MS1 predicts that MgPd2Ag in Fm-3m has an energy of formation of -0.44 eV per atom.

SevenNet-0 (machine-learned potential) gives Fe3CoNi2 in C2/m a bulk modulus of 138 GPa.

DFT-PBEsol predicts that NiCoPd3Al in P-6m2 has a volume of 13.2 Å³ per atom.

MACE-MPA-0 (machine-learned potential) predicts that VTi2C2 in P63/mmc has a lowest optical phonon at the zone centre (negative if imaginary) of -62.37 cm⁻¹.

SevenNet-0+D3(BJ) (machine-learned potential) gives Ba2CaS3 in P-3m1 an elastic constant C44 of 34.15 GPa, a Poisson's ratio (Hill average) of 0.288, a longitudinal speed of sound in a polycrystal of 4.652 km/s, a transverse speed of sound in a polycrystal of 2.540 km/s and an elastic Debye temperature of 275.0 K.

rVV10 gives C3H12AlN in R3m (at 1 GPa) (remark: doubtful: two programs disagree under rVV10) a mean electron mass of 1.73 electron masses.

HSEsol predicts that LiMgLa2Co2Si4 in C222 has a net moment of 0.33 μB per atom.

LAK predicts that InGa3P2As2 in R3m has a calculated smallest direct gap of 1.027 eV.

DFT (LDA) predicts that C2H8ClN5O in P-1 (uniaxial [001] strain of -4.5%, laterally clamped) (remark: doubtful) has a mean electron mass of 5.65 electron masses.

DFT-HSE06 gives BeZn2Se2Te in P3m1 (+0.75% equibiaxial strain in (10-10)) a mean electron mass of 0.16 electron masses.

DFT-r2SCAN predicts that TaZrSe2 in P63/mmc has an elastic constant C33 of 311.7 GPa, an elastic constant C44 of 8.65 GPa and a Poisson's ratio (Hill average) of 0.344.

PET-MAD-S 1.6 (machine-learned potential) gives CdZrN2 in I41/amd an elastic constant C44 of 97.75 GPa, a Poisson's ratio (Hill average) of 0.290, a longitudinal speed of sound in a polycrystal of 6.233 km/s, a transverse speed of sound in a polycrystal of 3.391 km/s and an elastic Debye temperature of 479.4 K.

DFT-r2SCAN predicts that Pd3Bi2Se2 in C2/m (-1.5% uniaxial strain along [001]) has a longest distance from Bi to its first shell of neighbours of 3.067 Å and a mean transverse strain of 0.562 %.

MACE-MPA-0 (machine-learned potential) predicts that Pb2CdZnSe4 in Pmmm has a lowest optical phonon at the zone centre (negative if imaginary) of -96.22 cm⁻¹.

DFT-r2SCAN predicts that Ag5Ga3 in C2/m has a lattice constant a of 12.55 Å, a lattice constant b of 2.889 Å, a lattice constant c of 9.483 Å, a density of 9.182 g/cm³, a mean distance to the nearest neighbour of 2.826 Å and a β of the conventional cell of 128.1 °.

Measurements on HfO2 (phase not stated) find a smallest direct gap of 5.9 eV. DFT-HSE06 gives HfO2 in Pca21 a calculated smallest direct gap of 6.327 eV.

DFT-HSE06 gives TlVF8 in Amm2 (uniaxial [001] strain of +2%, laterally clamped) (remark: doubtful) a hole mass (harmonic mean over directions) of 0.866 m_e.

MACE-MPA-0 (machine-learned potential) predicts that V4Re3 in R-3m has an energy of formation of -0.35 eV per atom.

DFT-HSE06 gives CaK2Se2 in P-3m1 a mean electron mass of 0.27 electron masses.

DFT-r2SCAN gives PdPt4Ni3 in I4/mmm (+1.5% biaxial strain in the (110) plane, other dimensions held) a net moment of 0.59 μB per atom.

SCAN+rVV10 gives GdPdBi in F-43m a net moment of 2.34 μB per atom.

HISS predicts that Ni6AlGaSi4 in P6/mmm has a calculated band gap of 0.00 eV.

PBEsol+DMFT gives SrFe2O6 in P-31m (remark: not the ground state) a largest lasting moment of a d shell in the paramagnet of 2.823 μB and a largest instantaneous moment of a d shell of 3.095 μB.

DFT-PBEsol gives VAlO3 in P63/mmc (+−+− spin arrangement) a net moment of 0.00 μB per atom.

DFT-r2SCAN gives UNiC2 in P4/nmm (remark: doubtful) an energy of formation of -0.26 eV per atom.

DFT-PBEsol gives YHfPt6 in Cmmm (P4/mmm-ordered) a volume of 16.2 Å³ per atom.

In experiments on Sr2PbO4 (Pbam), the formation enthalpy is -1565 kJ/mol, or -2.317 eV/atom (powder, 298.15 K, isoperibol solution calorimetry in 6M HCl). BEEF-vdW predicts that Sr2PbO4 in I4/mmm has an energy of formation of -2.06 eV per atom.

DFT-r2SCAN gives Hf4Ru3Zn in P4/mmm (external pressure of 8 GPa) a change in volume of -4.004 %.

DFT-HSE06 gives Ni5In3 in Cmmm (-0.8% equibiaxial strain in (010)) a volume of 13.9 Å³ per atom.

DFT-r2SCAN predicts that C16Co2F24Se8 in P-1 (at the lattice parameters of C16Co2F24S8) has a calculated band gap of 0.36 eV.

DFT-PBEsol gives HfZrO2Se2 in Pmm2 (external pressure of 6 GPa) a volume of 18.5 Å³ per atom.

r2SCAN+D3(BJ) gives Sb2Te3 in R-3m (remark: doubtful) a density of states within about 0.2 eV of the Fermi level of 0.273 states/eV per atom.